Computed values

1. MgPbSn2Te4 in P2/m: PET-OMAD-S (machine-learned potential) E_form -0.4 eV per atom
2. AgLuZn in P-62m: AM05 (remark: doubtful) electronic density of states near the Fermi level (within about 0.2 eV) 0.592 states/eV per atom
3. Ba2TiSnO6 in Fm-3m: LDA average volume per atom 13 Å3/atom
4. orthorhombic InS in Pnnm: HSE calculated lowest direct bandgap 2.339 eV; vs experiment: smallest direct gap = 2.58 eV (orthorhombic, single crystal, 10 K, optical absorption)
5. Cd5Se3Te2 in Imm2: GW (G0W0 from r2SCAN) calculated bandgap energy 1.3 eV; vs experiment: CdSe0.6Te0.4 (hexagonal, P63mc): band gap = 1.55 eV (film, optical absorption)
6. Zr3IrRhNiAl3 in P-6: r²SCAN average volume per atom 17 Å3/atom
7. CrAu5 in Cmmm: GGA-PBEsol average volume per atom 17 Å3/atom
8. SrNi2Si2 in I4/mmm: WC (remark: doubtful: it includes the strain energy of another functional's geometry) E_form -0.6 eV per atom
9. Ti3Ru in Immm: vdW-DF2 E_form -0.4 eV per atom
10. CsGeTeS2 in P1: r²SCAN (remark: doubtful: two programs disagree under PBEsol) effective mass of electrons 0.64 m₀
11. Na5Ge2 in R-3m: LDA E_form -0.1 eV per atom
12. TiGe in Pnma: BLYP calculated bandgap energy 0.0 eV
13. gallium niobate (GaNbO4) in F-43m: r²SCAN (remark: doubtful) effective mass of electrons 0.83 m₀
14. V in Fddd: GGA-PBEsol average volume per atom 13 Å3/atom; vs experiment: V (Im-3m): volume = 13.89 Å³/atom (diffraction)
15. Sc2HfAg in P4/mmm: PET-OMat-S (machine-learned potential) softest optical mode frequency at q = 0 (negative if unstable) 84.89 cm⁻¹
16. NiAg5 in Cmmm, +1.5% biaxial strain in the (001) plane: EAM (force field) softest optical mode frequency at q = 0 (negative if unstable) 85.40 cm⁻¹